First-principles data

According to r2SCAN meta-GGA, tetragonal magnesium orthotitanate has a lattice thermal conductivity along the a axis at 300 K from the Boltzmann transport equation with r2SCAN of 12.63 W/mK, a lattice thermal conductivity along the b axis at 300 K (BTE, r2SCAN) of 12.63 W/mK, a κL,c(300 K) from DFT (r2SCAN) + phonon BTE of 12.71 W/mK, a r2SCAN BTE mean free path Λ50 at 50% thermal conductivity accumulation at 300 K of 100.9 nm, an average lattice thermal conductivity κL at 300 K without isotope scattering (Boltzmann transport equation, r2SCAN) of 12.76 W/mK and a Γ_4ph/Γ_total of heat-carrying phonons at 300 K (r2SCAN, BTE) of 3.2 %.
According to r2SCAN+rVV10, SrMgCl₄ [I4₁/a, tetragonal] has a lattice thermal conductivity along the a axis at 300 K from the Boltzmann transport equation with r2SCAN of 1.28 W/mK, a lattice thermal conductivity along the b axis at 300 K (BTE, r2SCAN) of 1.28 W/mK, a κL,c(300 K) from DFT (r2SCAN) + phonon BTE of 1.14 W/mK, a r2SCAN BTE mean free path Λ50 at 50% thermal conductivity accumulation at 300 K of 9.3 nm, an average lattice thermal conductivity κL at 300 K without isotope scattering (Boltzmann transport equation, r2SCAN) of 1.24 W/mK and a Γ_4ph/Γ_total of heat-carrying phonons at 300 K (r2SCAN, BTE) of 13.0 %.
According to r2SCAN+rVV10, CaMgS₂ [R-3m, rhombohedral] has a lattice thermal conductivity along the a axis at 300 K from the Boltzmann transport equation with r2SCAN of 10.32 W/mK, a lattice thermal conductivity along the b axis at 300 K (BTE, r2SCAN) of 10.32 W/mK, a κL,c(300 K) from DFT (r2SCAN) + phonon BTE of 12.04 W/mK, a r2SCAN BTE mean free path Λ50 at 50% thermal conductivity accumulation at 300 K of 16.6 nm, an average lattice thermal conductivity κL at 300 K without isotope scattering (Boltzmann transport equation, r2SCAN) of 11.36 W/mK and a Γ_4ph/Γ_total of heat-carrying phonons at 300 K (r2SCAN, BTE) of 17.3 %.
According to r2SCAN meta-GGA, Cd₃InAlO₆ [R3m, rhombohedral] has a lattice thermal conductivity along the a axis at 300 K from the Boltzmann transport equation with r2SCAN of 8.84 W/mK, a lattice thermal conductivity along the b axis at 300 K (BTE, r2SCAN) of 8.84 W/mK, a κL,c(300 K) from DFT (r2SCAN) + phonon BTE of 2.39 W/mK, a r2SCAN BTE mean free path Λ50 at 50% thermal conductivity accumulation at 300 K of 22.8 nm, an average lattice thermal conductivity κL at 300 K without isotope scattering (Boltzmann transport equation, r2SCAN) of 6.77 W/mK and a Γ_4ph/Γ_total of heat-carrying phonons at 300 K (r2SCAN, BTE) of 11.0 %.
At the r2SCAN meta-GGA level, Zr₃TiO₈ [P-43m, cubic] shows a lattice thermal conductivity along the a axis at 300 K from the Boltzmann transport equation with r2SCAN of 4.95 W/mK, a lattice thermal conductivity along the b axis at 300 K (BTE, r2SCAN) of 4.95 W/mK, a κL,c(300 K) from DFT (r2SCAN) + phonon BTE of 4.95 W/mK, a r2SCAN BTE mean free path Λ50 at 50% thermal conductivity accumulation at 300 K of 11.1 nm, an average lattice thermal conductivity κL at 300 K without isotope scattering (Boltzmann transport equation, r2SCAN) of 4.97 W/mK and a Γ_4ph/Γ_total of heat-carrying phonons at 300 K (r2SCAN, BTE) of 9.0 %.
According to r2SCAN meta-GGA, Ag2FeSnTe4 [I-42m] (remark: without scattering by spins) has a lattice thermal conductivity along the a axis at 300 K from the Boltzmann transport equation with r2SCAN of 2.35 W/mK, a lattice thermal conductivity along the b axis at 300 K (BTE, r2SCAN) of 2.35 W/mK, a κL,c(300 K) from DFT (r2SCAN) + phonon BTE of 1.75 W/mK, an average lattice thermal conductivity κL at 300 K without isotope scattering (Boltzmann transport equation, r2SCAN) of 2.16 W/mK and a LTC in the direction of easiest heat flow at 300 K from the phonon Boltzmann equation at the r2SCAN level of 2.35 W/mK.
At the r2SCAN+rVV10 level, Ag₂Ga₂SeS₃ [C2, monoclinic] shows a lattice thermal conductivity along the a axis at 300 K from the Boltzmann transport equation with r2SCAN of 0.65 W/mK, a lattice thermal conductivity along the b axis at 300 K (BTE, r2SCAN) of 0.62 W/mK, a κL,c(300 K) from DFT (r2SCAN) + phonon BTE of 0.69 W/mK, a r2SCAN BTE mean free path Λ50 at 50% thermal conductivity accumulation at 300 K of 3.7 nm, an average lattice thermal conductivity κL at 300 K without isotope scattering (Boltzmann transport equation, r2SCAN) of 0.65 W/mK and a Γ_4ph/Γ_total of heat-carrying phonons at 300 K (r2SCAN, BTE) of 27.9 %.
Measurements on SnSe2 (P-3m1) find a thermal conductivity of 6.9 W/(m K) (single crystal, in the basal plane, 300 K, laser flash) and a thermal conductivity of 0.9 W/(m K) (single crystal, along c, 300 K, laser flash). At the r2SCAN+rVV10 level, 1T-tin diselenide [P-3m1, trigonal] shows a lattice thermal conductivity along the a axis at 300 K from the Boltzmann transport equation with r2SCAN of 9.68 W/mK, a lattice thermal conductivity along the b axis at 300 K (BTE, r2SCAN) of 9.68 W/mK, a κL,c(300 K) from DFT (r2SCAN) + phonon BTE of 1.50 W/mK, a r2SCAN BTE mean free path Λ50 at 50% thermal conductivity accumulation at 300 K of 31.4 nm, an average lattice thermal conductivity κL at 300 K without isotope scattering (Boltzmann transport equation, r2SCAN) of 7.09 W/mK and a Γ_4ph/Γ_total of heat-carrying phonons at 300 K (r2SCAN, BTE) of 4.9 %.
According to r2SCAN meta-GGA, Ba3Si2As4 [C2/c] has a lattice thermal conductivity along the a axis at 300 K from the Boltzmann transport equation with r2SCAN of 1.19 W/mK, a lattice thermal conductivity along the b axis at 300 K (BTE, r2SCAN) of 0.97 W/mK, a κL,c(300 K) from DFT (r2SCAN) + phonon BTE of 1.08 W/mK, a r2SCAN BTE mean free path Λ50 at 50% thermal conductivity accumulation at 300 K of 19.8 nm, an average lattice thermal conductivity κL at 300 K without isotope scattering (Boltzmann transport equation, r2SCAN) of 1.15 W/mK and a Γ_4ph/Γ_total of heat-carrying phonons at 300 K (r2SCAN, BTE) of 13.0 %.
At the r2SCAN+rVV10 level, In2AlAsSe3 [Cm] shows a lattice thermal conductivity along the a axis at 300 K from the Boltzmann transport equation with r2SCAN of 3.61 W/mK, a lattice thermal conductivity along the b axis at 300 K (BTE, r2SCAN) of 7.01 W/mK, a κL,c(300 K) from DFT (r2SCAN) + phonon BTE of 3.71 W/mK, a r2SCAN BTE mean free path Λ50 at 50% thermal conductivity accumulation at 300 K of 47.0 nm, an average lattice thermal conductivity κL at 300 K without isotope scattering (Boltzmann transport equation, r2SCAN) of 4.83 W/mK and a Γ_4ph/Γ_total of heat-carrying phonons at 300 K (r2SCAN, BTE) of 18.3 %.
At the r2SCAN meta-GGA level, SrSi₆N₈ [Imm2, orthorhombic] shows a lattice thermal conductivity along the a axis at 300 K from the Boltzmann transport equation with r2SCAN of 13.37 W/mK, a lattice thermal conductivity along the b axis at 300 K (BTE, r2SCAN) of 11.54 W/mK, a κL,c(300 K) from DFT (r2SCAN) + phonon BTE of 17.22 W/mK, a r2SCAN BTE mean free path Λ50 at 50% thermal conductivity accumulation at 300 K of 21.7 nm, an average lattice thermal conductivity κL at 300 K without isotope scattering (Boltzmann transport equation, r2SCAN) of 14.31 W/mK and a Γ_4ph/Γ_total of heat-carrying phonons at 300 K (r2SCAN, BTE) of 11.3 %.
According to r2SCAN meta-GGA, potassium cyanamide [C2/m, monoclinic] has a lattice thermal conductivity along the a axis at 300 K from the Boltzmann transport equation with r2SCAN of 2.40 W/mK, a lattice thermal conductivity along the b axis at 300 K (BTE, r2SCAN) of 2.22 W/mK, a κL,c(300 K) from DFT (r2SCAN) + phonon BTE of 2.71 W/mK, a r2SCAN BTE mean free path Λ50 at 50% thermal conductivity accumulation at 300 K of 5.5 nm, an average lattice thermal conductivity κL at 300 K without isotope scattering (Boltzmann transport equation, r2SCAN) of 2.54 W/mK and a Γ_4ph/Γ_total of heat-carrying phonons at 300 K (r2SCAN, BTE) of 35.0 %.
According to r2SCAN meta-GGA, CaAg₂GeS₄ [P-42m, tetragonal] has a lattice thermal conductivity along the a axis at 300 K from the Boltzmann transport equation with r2SCAN of 0.79 W/mK, a lattice thermal conductivity along the b axis at 300 K (BTE, r2SCAN) of 0.79 W/mK, a κL,c(300 K) from DFT (r2SCAN) + phonon BTE of 0.58 W/mK, a r2SCAN BTE mean free path Λ50 at 50% thermal conductivity accumulation at 300 K of 2.6 nm, an average lattice thermal conductivity κL at 300 K without isotope scattering (Boltzmann transport equation, r2SCAN) of 0.73 W/mK and a Γ_4ph/Γ_total of heat-carrying phonons at 300 K (r2SCAN, BTE) of 28.4 %.
According to r2SCAN meta-GGA, hafnium carbodiimide [Pbcn, orthorhombic] has a lattice thermal conductivity along the a axis at 300 K from the Boltzmann transport equation with r2SCAN of 2.76 W/mK, a lattice thermal conductivity along the b axis at 300 K (BTE, r2SCAN) of 1.44 W/mK, a κL,c(300 K) from DFT (r2SCAN) + phonon BTE of 1.58 W/mK, a r2SCAN BTE mean free path Λ50 at 50% thermal conductivity accumulation at 300 K of 14.7 nm, an average lattice thermal conductivity κL at 300 K without isotope scattering (Boltzmann transport equation, r2SCAN) of 1.93 W/mK and a Γ_4ph/Γ_total of heat-carrying phonons at 300 K (r2SCAN, BTE) of 36.9 %.
According to r2SCAN+rVV10, CuMg2AlSe4 [I-42m] has a lattice thermal conductivity along the a axis at 300 K from the Boltzmann transport equation with r2SCAN of 6.01 W/mK, a lattice thermal conductivity along the b axis at 300 K (BTE, r2SCAN) of 6.01 W/mK, a κL,c(300 K) from DFT (r2SCAN) + phonon BTE of 5.82 W/mK, a r2SCAN BTE mean free path Λ50 at 50% thermal conductivity accumulation at 300 K of 104.0 nm, an average lattice thermal conductivity κL at 300 K without isotope scattering (Boltzmann transport equation, r2SCAN) of 6.07 W/mK and a Γ_4ph/Γ_total of heat-carrying phonons at 300 K (r2SCAN, BTE) of 18.2 %.
According to r2SCAN+rVV10, Ag₂Ga₂TeSe₃ [C2, monoclinic] has a lattice thermal conductivity along the a axis at 300 K from the Boltzmann transport equation with r2SCAN of 0.62 W/mK, a lattice thermal conductivity along the b axis at 300 K (BTE, r2SCAN) of 0.61 W/mK, a κL,c(300 K) from DFT (r2SCAN) + phonon BTE of 0.71 W/mK, a r2SCAN BTE mean free path Λ50 at 50% thermal conductivity accumulation at 300 K of 4.4 nm, an average lattice thermal conductivity κL at 300 K without isotope scattering (Boltzmann transport equation, r2SCAN) of 0.65 W/mK and a Γ_4ph/Γ_total of heat-carrying phonons at 300 K (r2SCAN, BTE) of 27.8 %.
At the r2SCAN meta-GGA level, AgMg2GaSe4 [I-42m] shows a lattice thermal conductivity along the a axis at 300 K from the Boltzmann transport equation with r2SCAN of 2.61 W/mK, a lattice thermal conductivity along the b axis at 300 K (BTE, r2SCAN) of 2.61 W/mK, a κL,c(300 K) from DFT (r2SCAN) + phonon BTE of 2.44 W/mK, a r2SCAN BTE mean free path Λ50 at 50% thermal conductivity accumulation at 300 K of 66.6 nm, an average lattice thermal conductivity κL at 300 K without isotope scattering (Boltzmann transport equation, r2SCAN) of 2.60 W/mK and a Γ_4ph/Γ_total of heat-carrying phonons at 300 K (r2SCAN, BTE) of 22.7 %.
According to r2SCAN meta-GGA, CaCoN [P4₂/mmc, tetragonal] (remark: without scattering by spins) has a lattice thermal conductivity along the a axis at 300 K from the Boltzmann transport equation with r2SCAN of 29.19 W/mK, a lattice thermal conductivity along the b axis at 300 K (BTE, r2SCAN) of 29.19 W/mK, a κL,c(300 K) from DFT (r2SCAN) + phonon BTE of 7.47 W/mK, an average lattice thermal conductivity κL at 300 K without isotope scattering (Boltzmann transport equation, r2SCAN) of 22.25 W/mK and a LTC in the direction of easiest heat flow at 300 K from the phonon Boltzmann equation at the r2SCAN level of 29.19 W/mK.
At the r2SCAN meta-GGA level, BiZrO₄ [P-1, triclinic] shows a lattice thermal conductivity along the a axis at 300 K from the Boltzmann transport equation with r2SCAN of 2.49 W/mK, a lattice thermal conductivity along the b axis at 300 K (BTE, r2SCAN) of 2.35 W/mK, a κL,c(300 K) from DFT (r2SCAN) + phonon BTE of 2.16 W/mK, a r2SCAN BTE mean free path Λ50 at 50% thermal conductivity accumulation at 300 K of 21.6 nm, an average lattice thermal conductivity κL at 300 K without isotope scattering (Boltzmann transport equation, r2SCAN) of 2.35 W/mK and a Γ_4ph/Γ_total of heat-carrying phonons at 300 K (r2SCAN, BTE) of 7.8 %.
At the r2SCAN meta-GGA level, Th₂N₂Se [P-3m1, trigonal] shows a lattice thermal conductivity along the a axis at 300 K from the Boltzmann transport equation with r2SCAN of 19.07 W/mK, a lattice thermal conductivity along the b axis at 300 K (BTE, r2SCAN) of 19.07 W/mK, a κL,c(300 K) from DFT (r2SCAN) + phonon BTE of 7.94 W/mK, a r2SCAN BTE mean free path Λ50 at 50% thermal conductivity accumulation at 300 K of 59.6 nm, an average lattice thermal conductivity κL at 300 K without isotope scattering (Boltzmann transport equation, r2SCAN) of 15.67 W/mK and a Γ_4ph/Γ_total of heat-carrying phonons at 300 K (r2SCAN, BTE) of 6.0 %.
At the r2SCAN meta-GGA level, magnesium orthogermanate [Fd-3m, cubic] shows a lattice thermal conductivity along the a axis at 300 K from the Boltzmann transport equation with r2SCAN of 34.30 W/mK, a lattice thermal conductivity along the b axis at 300 K (BTE, r2SCAN) of 34.30 W/mK, a κL,c(300 K) from DFT (r2SCAN) + phonon BTE of 34.30 W/mK, a r2SCAN BTE mean free path Λ50 at 50% thermal conductivity accumulation at 300 K of 116.7 nm, an average lattice thermal conductivity κL at 300 K without isotope scattering (Boltzmann transport equation, r2SCAN) of 35.82 W/mK and a Γ_4ph/Γ_total of heat-carrying phonons at 300 K (r2SCAN, BTE) of 2.0 %.
At the r2SCAN meta-GGA level, Cu₆Zn₃Sn₃Se₄S₈ [Cm, monoclinic] shows a lattice thermal conductivity along the a axis at 300 K from the Boltzmann transport equation with r2SCAN of 7.68 W/mK, a lattice thermal conductivity along the b axis at 300 K (BTE, r2SCAN) of 6.74 W/mK, a κL,c(300 K) from DFT (r2SCAN) + phonon BTE of 6.04 W/mK, a r2SCAN BTE mean free path Λ50 at 50% thermal conductivity accumulation at 300 K of 232.8 nm, an average lattice thermal conductivity κL at 300 K without isotope scattering (Boltzmann transport equation, r2SCAN) of 6.86 W/mK and a Γ_4ph/Γ_total of heat-carrying phonons at 300 K (r2SCAN, BTE) of 16.6 %.
At the r2SCAN meta-GGA level, AgZn₂GaSe₄ [I-42m, tetragonal] shows a lattice thermal conductivity along the a axis at 300 K from the Boltzmann transport equation with r2SCAN of 3.00 W/mK, a lattice thermal conductivity along the b axis at 300 K (BTE, r2SCAN) of 3.00 W/mK, a κL,c(300 K) from DFT (r2SCAN) + phonon BTE of 2.80 W/mK, a r2SCAN BTE mean free path Λ50 at 50% thermal conductivity accumulation at 300 K of 51.8 nm, an average lattice thermal conductivity κL at 300 K without isotope scattering (Boltzmann transport equation, r2SCAN) of 2.96 W/mK and a Γ_4ph/Γ_total of heat-carrying phonons at 300 K (r2SCAN, BTE) of 23.0 %.
According to r2SCAN meta-GGA, La₃ScO₆ [R-3, rhombohedral] has a lattice thermal conductivity along the a axis at 300 K from the Boltzmann transport equation with r2SCAN of 5.57 W/mK, a lattice thermal conductivity along the b axis at 300 K (BTE, r2SCAN) of 5.57 W/mK, a κL,c(300 K) from DFT (r2SCAN) + phonon BTE of 4.90 W/mK, a r2SCAN BTE mean free path Λ50 at 50% thermal conductivity accumulation at 300 K of 67.4 nm, an average lattice thermal conductivity κL at 300 K without isotope scattering (Boltzmann transport equation, r2SCAN) of 5.35 W/mK and a Γ_4ph/Γ_total of heat-carrying phonons at 300 K (r2SCAN, BTE) of 3.0 %.
At the r2SCAN meta-GGA level, Sc₂SeS₂ [Immm, orthorhombic] shows a lattice thermal conductivity along the a axis at 300 K from the Boltzmann transport equation with r2SCAN of 12.58 W/mK, a lattice thermal conductivity along the b axis at 300 K (BTE, r2SCAN) of 9.76 W/mK, a κL,c(300 K) from DFT (r2SCAN) + phonon BTE of 7.47 W/mK, a r2SCAN BTE mean free path Λ50 at 50% thermal conductivity accumulation at 300 K of 36.5 nm, an average lattice thermal conductivity κL at 300 K without isotope scattering (Boltzmann transport equation, r2SCAN) of 10.09 W/mK and a Γ_4ph/Γ_total of heat-carrying phonons at 300 K (r2SCAN, BTE) of 13.7 %.
According to r2SCAN meta-GGA, Tb₇RhI₁₂ [R-3, rhombohedral] has a lattice thermal conductivity along the a axis at 300 K from the Boltzmann transport equation with r2SCAN of 0.49 W/mK, a lattice thermal conductivity along the b axis at 300 K (BTE, r2SCAN) of 0.49 W/mK, a κL,c(300 K) from DFT (r2SCAN) + phonon BTE of 0.54 W/mK, a r2SCAN BTE mean free path Λ50 at 50% thermal conductivity accumulation at 300 K of 25.6 nm, an average lattice thermal conductivity κL at 300 K without isotope scattering (Boltzmann transport equation, r2SCAN) of 0.50 W/mK and a Γ_4ph/Γ_total of heat-carrying phonons at 300 K (r2SCAN, BTE) of 8.0 %.
According to r2SCAN+rVV10, Mg₂ScCr₃S₈ [R-3m, rhombohedral] (remark: without scattering by spins) has a lattice thermal conductivity along the a axis at 300 K from the Boltzmann transport equation with r2SCAN of 15.20 W/mK, a lattice thermal conductivity along the b axis at 300 K (BTE, r2SCAN) of 15.20 W/mK, a κL,c(300 K) from DFT (r2SCAN) + phonon BTE of 15.74 W/mK, an average lattice thermal conductivity κL at 300 K without isotope scattering (Boltzmann transport equation, r2SCAN) of 15.55 W/mK and a LTC in the direction of easiest heat flow at 300 K from the phonon Boltzmann equation at the r2SCAN level of 15.74 W/mK.
At the r2SCAN meta-GGA level, Ca₃AlSb₃ [Pnma, orthorhombic] shows a lattice thermal conductivity along the a axis at 300 K from the Boltzmann transport equation with r2SCAN of 1.53 W/mK, a lattice thermal conductivity along the b axis at 300 K (BTE, r2SCAN) of 2.54 W/mK, a κL,c(300 K) from DFT (r2SCAN) + phonon BTE of 1.02 W/mK, a r2SCAN BTE mean free path Λ50 at 50% thermal conductivity accumulation at 300 K of 23.9 nm, an average lattice thermal conductivity κL at 300 K without isotope scattering (Boltzmann transport equation, r2SCAN) of 1.71 W/mK and a Γ_4ph/Γ_total of heat-carrying phonons at 300 K (r2SCAN, BTE) of 5.3 %.
According to r2SCAN+rVV10, GaAl₂P₃ [Cc, monoclinic] has a lattice thermal conductivity along the a axis at 300 K from the Boltzmann transport equation with r2SCAN of 38.68 W/mK, a lattice thermal conductivity along the b axis at 300 K (BTE, r2SCAN) of 35.30 W/mK, a κL,c(300 K) from DFT (r2SCAN) + phonon BTE of 40.09 W/mK, a r2SCAN BTE mean free path Λ50 at 50% thermal conductivity accumulation at 300 K of 415.0 nm, an average lattice thermal conductivity κL at 300 K without isotope scattering (Boltzmann transport equation, r2SCAN) of 38.72 W/mK and a Γ_4ph/Γ_total of heat-carrying phonons at 300 K (r2SCAN, BTE) of 5.1 %.
At the r2SCAN+rVV10 level, Sb₂TeSe₂ [C2/m, monoclinic] shows a lattice thermal conductivity along the a axis at 300 K from the Boltzmann transport equation with r2SCAN of 0.53 W/mK, a lattice thermal conductivity along the b axis at 300 K (BTE, r2SCAN) of 1.48 W/mK, a κL,c(300 K) from DFT (r2SCAN) + phonon BTE of 0.84 W/mK, a r2SCAN BTE mean free path Λ50 at 50% thermal conductivity accumulation at 300 K of 16.5 nm, an average lattice thermal conductivity κL at 300 K without isotope scattering (Boltzmann transport equation, r2SCAN) of 0.94 W/mK and a Γ_4ph/Γ_total of heat-carrying phonons at 300 K (r2SCAN, BTE) of 8.4 %.
At the r2SCAN meta-GGA level, MgZnS2 [I-42d] shows a lattice thermal conductivity along the a axis at 300 K from the Boltzmann transport equation with r2SCAN of 14.42 W/mK, a lattice thermal conductivity along the b axis at 300 K (BTE, r2SCAN) of 14.42 W/mK, a κL,c(300 K) from DFT (r2SCAN) + phonon BTE of 15.46 W/mK, a r2SCAN BTE mean free path Λ50 at 50% thermal conductivity accumulation at 300 K of 214.9 nm, an average lattice thermal conductivity κL at 300 K without isotope scattering (Boltzmann transport equation, r2SCAN) of 15.25 W/mK and a Γ_4ph/Γ_total of heat-carrying phonons at 300 K (r2SCAN, BTE) of 8.4 %.
According to r2SCAN meta-GGA, Hf₃ZrO₈ [I-42m, tetragonal] has a lattice thermal conductivity along the a axis at 300 K from the Boltzmann transport equation with r2SCAN of 3.29 W/mK, a lattice thermal conductivity along the b axis at 300 K (BTE, r2SCAN) of 3.29 W/mK, a κL,c(300 K) from DFT (r2SCAN) + phonon BTE of 2.89 W/mK, a r2SCAN BTE mean free path Λ50 at 50% thermal conductivity accumulation at 300 K of 1.3 nm, an average lattice thermal conductivity κL at 300 K without isotope scattering (Boltzmann transport equation, r2SCAN) of 3.16 W/mK and a Γ_4ph/Γ_total of heat-carrying phonons at 300 K (r2SCAN, BTE) of 16.2 %.